First-principles data

[PBEsol] trigonal InBNAs in P3m1, #156: cell volume per atom = 15 Å3/atom
[PBE+U] monoclinic Co2SeO4F2 in C2/c, #15: cell volume per atom = 17 Å3/atom
[PBEsol] tetragonal CoNi3Si8 in P4/mmm, #123: cell volume per atom = 13 Å3/atom
[optB88-vdW] hexagonal ordered Na0.5Li0.5Te in P6_3/mmc, #194, P = 1.5 GPa: cell volume per atom = 28 Å3/atom
[PBEsol] GaVO4 in Cmmm, at 5 GPa: cell volume per atom = 10 Å3/atom
[PBEsol+D3(BJ)] AuIn2 in Fm-3m, -0.5% biaxial strain in the (001) plane: cell volume per atom = 22 Å3/atom [lab value: unstrained AuIn2 (Fm-3m): volume 22.91 Å³/atom (diffraction)]
[PET-OMAD-S+D3(BJ) (machine-learned potential)] chalcopyrite MgSiN2, +3% axial strain in the [110] direction: cell volume per atom = 10 Å3/atom
[PBEsol] hexagonal close-packed Ti: cell volume per atom = 17 Å3/atom [lab value: volume 17.66 Å³/atom (diffraction)]
[LDA] rhombohedral Ni4In7Sb in R3m, #160, +1.2% isotropic strain within the (0001) plane: cell volume per atom = 19 Å3/atom
[Tersoff (force field)] hexagonal ordered Si0.5Ge0.5 in P-6m2, #187: cell volume per atom = 21 Å3/atom
[PBEsol] In5AlN6 in Cm: cell volume per atom = 15 Å3/atom
[SevenNet-0 (machine-learned potential)] monoclinic SnWO5 in Pm, #6: cell volume per atom = 14 Å3/atom
[RPBE] monoclinic Fe2BSb in P2_1, #4: cell volume per atom = 15 Å3/atom
[Vashishta (force field)] monoclinic SiO2 in C2, #5: cell volume per atom = 17 Å3/atom [lab value: SiO2 (P3221): volume 13.03 Å³/atom (diffraction)]
[optB88-vdW] Al6Sb5Bi in P-4m2: cell volume per atom = 31 Å3/atom
[PBE] tetragonal BiGaAl2Sb4 in P-4m2, #115: cell volume per atom = 33 Å3/atom